Computed values

* TaWCo$_3$Al$_3$ (Pmm2, No. 25): rVV10 density of states within about 0.2 eV of the Fermi level 0.851 states/eV per atom, spin polarisation near the Fermi level -18.92 %, largest spin moment on one atom 1.136 μB
* Zr$_3$SnSi (Cmmm, No. 65): HSE06 theoretical band gap 0.00 eV
* FeAl (Pm-3m), -1% uniaxial strain along [110]: r2SCAN+SOC theoretical band gap 0.00 eV; vs measured: unstrained FeAl (Pm-3m): band gap 0 eV (metallic, no gap)
* SrCd$_4$O$_5$ (C2/m, No. 12): PBEsol formation energy -1.43 eV per atom
* K2ZrBr5Cl (I4mm), on the lattice of Rb2ZrBr5Cl: PBEsol theoretical smallest direct gap 2.599 eV
* NbCo$_2$Al$_3$ (P4/mmm, No. 123): PBEsol volume 12.9 Å³ per atom
* Ag$_4$Co$_3$IrTe$_8$ (R$\bar{3}$m, No. 166), -2% (0001) biaxial strain: PBEsol+DMFT largest lasting moment of a d shell in the paramagnet 0.182 μB, largest instantaneous moment of a d shell 1.311 μB, mass enhancement of the quasiparticles 1.186
* C$_2$H$_6$Hg (P2$_1$/c, No. 14), under 1 GPa pressure: LDA (remark: doubtful) electron effective mass 1.37 electron masses
* TiCuGa$_2$ (Cmcm, No. 63): PET-MAD-S 1.6 (machine-learned potential) shear modulus (Hill average) 47.28 GPa, Young's modulus (Hill average) 125.5 GPa, Poisson's ratio (Hill average) 0.328, longitudinal speed of sound in a polycrystal 5.109 km/s, transverse speed of sound in a polycrystal 2.587 km/s, elastic Debye temperature 352.1 K
* Nb$_3$Se$_2$ (I4/mmm, No. 139), +1% (001) biaxial strain: r2SCAN+D3(BJ) strain normal to the (001) plane -0.546 %
* Li$_2$Ta$_2$SeS$_3$ (P3m1, No. 156): r2SCAN elastic constant C13 37.70 GPa, elastic constant C33 135.8 GPa, elastic constant C44 48.79 GPa, Poisson's ratio (Hill average) 0.215, longitudinal speed of sound in a polycrystal 4.912 km/s, transverse speed of sound in a polycrystal 2.959 km/s
* TiBi$_2$FeO$_6$ (R$\bar{3}$, No. 148): MACE-MPA-0 (machine-learned potential) volume 13.0 Å³ per atom